{"formula": "ordered PdIn0.5Ga0.5", "sg": "P4/mmm", "xc": "r2SCAN meta-GGA", "V/N [Å³/atom]": 16.0}
{"formula": "Sc6WN8", "sg": "Fmm2", "xc": "r2SCAN meta-GGA", "V/N [Å³/atom]": 11.8}
{"formula": "NaAcOTe", "sg": "P4/nmm", "xc": "r2SCAN+rVV10", "V/N [Å³/atom]": 25.3}
{"formula": "Sr3ZrO5", "sg": "P4/mbm", "xc": "r2SCAN+rVV10", "V/N [Å³/atom]": 15.8}
{"formula": "LaReO4F2", "sg": "P21/c", "xc": "r2SCAN+rVV10", "V/N [Å³/atom]": 13.7}
{"formula": "ordered Sn0.5Ge0.5OF2", "sg": "P21/c", "xc": "r2SCAN+rVV10", "V/N [Å³/atom]": 11.0}
{"formula": "LiGeO2F", "sg": "Pm", "xc": "r2SCAN+rVV10", "V/N [Å³/atom]": 8.8}
{"formula": "BaSc19As13S7", "sg": "Pmmm", "xc": "r2SCAN meta-GGA", "V/N [Å³/atom]": 20.2}
{"formula": "KCr15S24", "sg": "P2", "xc": "r2SCAN meta-GGA", "V/N [Å³/atom]": 20.6}
{"formula": "Ca2PN3", "sg": "Cmce", "xc": "r2SCAN meta-GGA", "V/N [Å³/atom]": 12.5}
{"formula": "Ti2NbN4", "sg": "P-3m1", "xc": "r2SCAN meta-GGA", "V/N [Å³/atom]": 9.9}
{"formula": "YGeTe", "sg": "P-3m1", "xc": "r2SCAN+rVV10", "V/N [Å³/atom]": 28.7}
{"formula": "Na10TaGaP6", "sg": "Pc", "xc": "r2SCAN meta-GGA", "V/N [Å³/atom]": 21.6}
{"formula": "Ti2VCrSi8", "sg": "P3221", "xc": "r2SCAN meta-GGA", "V/N [Å³/atom]": 13.0}
{"formula": "Au2ThBr4Cl2", "sg": "P42/mnm", "xc": "r2SCAN+rVV10", "V/N [Å³/atom]": 30.7}
{"formula": "Ga4Nb3O14", "sg": "P-1", "xc": "r2SCAN meta-GGA", "V/N [Å³/atom]": 11.0}
{"formula": "diniobium trioxide", "sg": "R-3c", "xc": "r2SCAN meta-GGA", "V/N [Å³/atom]": 11.6}
{"formula": "Mg3Sc5N7", "sg": "R3m", "xc": "r2SCAN meta-GGA", "V/N [Å³/atom]": 12.0}
{"formula": "Ti2Ir", "sg": "I4/mmm", "xc": "r2SCAN meta-GGA", "V/N [Å³/atom]": 15.2}
{"formula": "CuNiVO4", "sg": "Cmcm", "xc": "r2SCAN+U", "V/N [Å³/atom]": 10.7}
{"formula": "Pt4AgAu", "sg": "C2/m", "xc": "r2SCAN meta-GGA", "V/N [Å³/atom]": 15.9}
{"formula": "KNdTe2", "sg": "R-3m", "xc": "r2SCAN+rVV10", "V/N [Å³/atom]": 36.9, "experimental value": "volume = 36.97 Å³/atom (diffraction)"}
{"formula": "Ba2GaSbO6", "sg": "Fm-3m", "xc": "r2SCAN meta-GGA", "V/N [Å³/atom]": 13.1}
{"formula": "Tc3Si", "sg": "Immm", "xc": "r2SCAN meta-GGA", "V/N [Å³/atom]": 13.5}